First-principles data

At the optB86b-vdW level, ordered WSe1.25Te0.75 [P3m1, no. 156] shows a calculated bandgap of 0.5 eV. At the PET-OMat-S+D3(BJ) (machine-learned potential) level, YSc3InN5 [Cm] (+1.2% uniaxial strain along [010]) shows a cell volume per atom of 12 Å³/atom. According to PBEsol, a two-dimensional (2D) nanosheet of platinum diselenide (PtSe2) has an ionization potential (IP) of 5.7 eV. Measurements on Ru (P63/mmc) find a volume of 13.55 Å³/atom (diffraction). According to PBEsol, Ru [Im-3m] has a cell volume per atom of 14 Å³/atom.